DFT results

Au2Cu3 (R-3m) was studied in vdW-DF-cx, where its density of states within about 0.2 eV of the Fermi energy equals 0.293 states/eV per atom.
the barium platinum nickel selenide Ba₂PtNiSe₆ (Fm-3m, #225) was studied in HSE06 (remark: doubtful: it includes the strain energy of another functional's geometry), where its E_f equals -0.82 eV atom⁻¹.
Within PBEsol+D3(BJ), the rubidium potassium copper phosphide Rb₂KCu₃P₂ (R-3m, #166) is found to have a direction-averaged hole mass m_h (harmonic mean) of 1.093 m₀.
intermetallic Co₃Bi (I4/mmm, #139) was studied in r2SCAN, where its V/N equals 14.3 A^3/atom.
Ag2HgSiSeTe3 (Cm) (Cm order with 50% unlike pairs) was studied in WC (remark: doubtful: it includes the strain energy of another functional's geometry), where its E_f equals 0.06 eV atom⁻¹.
the ruthenium gallium carbide Ru₃GaC (Pm-3m, #221) was studied in SOGGA, where its V/N equals 12.5 A^3/atom.
Within r2SCAN, V4Mn (I4/m) is found to have a V/N of 12.6 A^3/atom.
Co3Pd2Ni (Imma) was studied in PET-OMat-S (machine-learned potential) (remark: doubtful: it relaxed to a cell whose proportions differ from the given one's by over 8%), where its K_0 equals 174 GPa.
Within r2SCAN+rVV10, the silver bismuth telluride AgBiTe₂ (R3m, #160) is found to have a V/N of 37.2 A^3/atom. In the lab, AgBiTe2 (P-3m1) shows a volume of 29.89 Å³/atom (diffraction).
MnBPb (P2₁/m, #11) was studied in PBEsol, where its computed E_g equals 0.00 eV.
LiLa2RuO6 (P21/c) (+1.2% biaxial strain in the (001) plane) was studied in r2SCAN, where its maximum atom-resolved spin moment equals 2.019 μB, its median photon energy of the optical transitions equals 6.623 eV, its total energy per atom referenced to zero strain equals 1.726 meV atom⁻¹ and its average in-plane stress (tensile positive) equals 2.145 GPa. As measured, unstrained LiLa2RuO6 (P21/c) has an ordered moment of 2.2 μB (powder, for Ru, neutron diffraction).
WTeO6 (P2/m) was studied in r2SCAN, where its total energy with respect to the Cmmm-ordered phase equals 8.351 meV atom⁻¹.
Within mBJ, BaCaSn2O6 (P4/mmm) is found to have a computed minimum direct band gap of 2.851 eV.
Within SevenNet-l3i5 (machine-learned potential), intermetallic Ag₄PbBi (F-43m, #216) is found to have a V/N of 22.3 A^3/atom.
Within r2SCAN+D3(BJ), GeI₃ (R-3, #148) ((10-10)-plane biaxial strain: -1.5%) is found to have a V/N of 41.8 A^3/atom.
Within SOGGA, Ca₃SiO (Pnma, #62) (at 4.5 gigapascals) is found to have a computed E_g of 0.00 eV. Measurements on Ca3SiO (Pnma) at ambient pressure find a band gap of 0.87 eV (powder, diffuse reflectance).